Q: What does r²SCAN+rVV10 give for HfTaSe4 (hafnium tantalum selenide) (P2/m, monoclinic)?
A: The volume is 24 Å³/atom.

Task: estimate the r²SCAN result for Cs3Na2Ti8O18 (cesium sodium titanium oxide) (Pm, monoclinic).
Answer: formation energy -3.0 eV/atom

Task: estimate the r²SCAN result for SnGe2 (tin germanide) (Cmcm, orthorhombic).
Answer: density 5.50 g/cm³, cohesive energy 3.62 eV/atom and states at Fermi level 0.014 per eV per atom

Q: What does r²SCAN give for BaSnTeO6 (P312, trigonal)?
A: The volume is 16 Å³/atom.

Q: What does r²SCAN+rVV10 give for the (001) facet of Cs2HgCd2Te4 (cesium mercury cadmium telluride) (Ibam, orthorhombic) (remark: may be polar)?
A: The surface energy is 0.7 J/m2.

Task: estimate the r²SCAN+rVV10 result for Sc5Zr3N8 (scandium zirconium nitride) (R-3m, rhombohedral).
Answer: bulk modulus 235 GPa

Q: What does r²SCAN, against HSE06's band edges give for the point defect Li_{Mg} in Mg3B2N4 (P4_2/nnm, tetragonal)?
A: The defect's acceptor level, above the valence-band top is 1.66 eV and the defect's deepest level, from the nearer band edge is 1.66 eV.

Q: What does r²SCAN+rVV10 give for BiIn4Te3 (bismuth indium telluride) (R-3m, rhombohedral)?
A: The volume is 30 Å³/atom.

Q: What does RPBE give for the (100) facet of Ca4NiGe3 (calcium nickel germanide) (C2/m, monoclinic) (remark: on (100), next to Ca, Ge and Ni)?
A: The energy of N2's fragments side by side in RPBE is -0.22 eV.

Task: estimate the r²SCAN+rVV10 result for K2Sc6Te9 (potassium scandium telluride) (P-31m, trigonal).
Answer: density 4.72 g/cm³, energy above competing phases 39 meV/atom, cohesive energy 4.35 eV/atom and states at Fermi level 0.34 per eV per atom

Task: estimate the r²SCAN result for the dilute limit of O doping in Tc3C2 (technetium carbide) (P6_3/mmc, hexagonal).
Answer: heat of solution of O on C's site -0.77 eV, heat of solution of O on C's site at saturation 1.67 eV and change of volume by one atom of O on C's site 0.8 Å³

Task: estimate the r²SCAN result for SiC (Pbam, orthorhombic).
Answer: net magnetic moment 0.0 μB/atom

Task: estimate the r²SCAN+rVV10 result for ordered In0.375Ga0.375Al0.25As (I-43m, cubic).
Answer: net magnetic moment 0.0 μB/atom

Task: estimate the r²SCAN result for Sc3Ti4WN8 (scandium titanium tungsten nitride) (Cm, monoclinic).
Answer: volume 10 Å³/atom

Task: estimate the r²SCAN+rVV10 result for HgZn4BeTe6 (Cm).
Answer: bulk modulus 51 GPa

Task: estimate the GW (G0W0 from r²SCAN) result for Rb2CaCdF6 (rubidium calcium cadmium fluoride) (Pmc2_1, orthorhombic) (start: r²SCAN).
Answer: computed band gap 8.0 eV

Q: What does r²SCAN give for RuTa4Te4 (Ibam) (remark: the magnetic order is undecided)?
A: The largest atomic moment is 0.27 μB, the magnetisation is 0.02 T, the size of the spin polarisation at Fermi level is 19 % and the lead of parallel spins over the best other order is 0.0 meV per magnetic atom.

Task: estimate the r²SCAN+U result for La2CoHfO6 (lanthanum cobalt hafnium oxide) (C2/m, monoclinic).
Answer: formation energy -3.3 eV/atom

Task: estimate the HSE result for Li2SiTeO6 (R3, rhombohedral).
Answer: computed band gap 5.6 eV

Task: estimate the r²SCAN result for TiFeCoSi (R-3m).
Answer: density 6.86 g/cm³, energy above competing phases 35 meV/atom, cohesive energy 5.26 eV/atom and states at Fermi level 0.23 per eV per atom

Task: estimate the r²SCAN+rVV10 result for MgAu2SiS4 (I-42m, tetragonal).
Answer: density 5.68 g/cm³, energy above competing phases 189 meV/atom and cohesive energy 3.88 eV/atom

Q: What does r²SCAN give for an ordered Ba0.5Sr0.5Ge0.5Si1.5(001) slab (Pnma, orthorhombic)?
A: The ionization energy is 3.3 eV.

Q: What does HSE06 with spin-orbit coupling give for Mg3CTe (Pm-3m, cubic)?
A: The computed band gap is 1.3 eV.

Q: What does RPBE give for intermetallic Hf2MnIr (Fm-3m, cubic) (compare: mixture)?
A: The volume in RPBE is 17.05 Å³ per atom and the formation energy in RPBE is -0.605 eV per atom.

Q: What does r²SCAN give for intermetallic Li4CaZn (P-6m2, hexagonal)?
A: The density is 1.69 g/cm³, the energy above competing phases is 28 meV/atom, the cohesive energy is 1.70 eV/atom and the states at Fermi level is 0.54 per eV per atom.

Task: estimate the r²SCAN result for ordered MnCoNiSn0.5Ge0.5 (P-4m2, tetragonal) (element: Ni).
Answer: mean screening shift of Ni 2p3/2 -0.41 eV

Task: estimate the the study of adsorption in HSE06+D4 (starting from r²SCAN's structures) result for the (0001) facet of Ni11AuSn4Te8 (nickel gold tin telluride) (P6_3/mmc, hexagonal).
Answer: adsorption energy of COOH by HSE06+D4 -0.39 eV, adsorption energy of HCOO by HSE06+D4 -0.63 eV and adsorption energy of COOH less that of HCOO by HSE06+D4 0.24 eV

In experiments on Tl5Te3 (I4/mcm), the formation enthalpy is -220 kJ/mol (experimental value quoted from earlier work).
Task: estimate the r²SCAN+rVV10 result for Tl5Te3 (thallium telluride) (I4/mcm, tetragonal).
Answer: formation energy -0.3 eV/atom

Task: estimate the r²SCAN+U+rVV10 result for Li2Ni6O7 (lithium nickel oxide) (R-3m, rhombohedral).
Answer: bulk modulus 183 GPa

Task: estimate the r²SCAN+U+rVV10 result for Ni2TiRe2TeO14 (P-31c).
Answer: net magnetic moment 0.0 μB/atom

Task: estimate the HSE06 with spin-orbit coupling result for α-BiB3O6.
Answer: excess of the least direct gap over the band gap by HSE06 with spin-orbit coupling 0.27 eV and narrowing of HSE06's band gap by spin-orbit coupling 0.43 eV

Q: What does r²SCAN give for the (100) facet of BaPb26Se27 (barium lead selenide) (Fm-3m, cubic)?
A: The surface energy is 0.2 J/m2.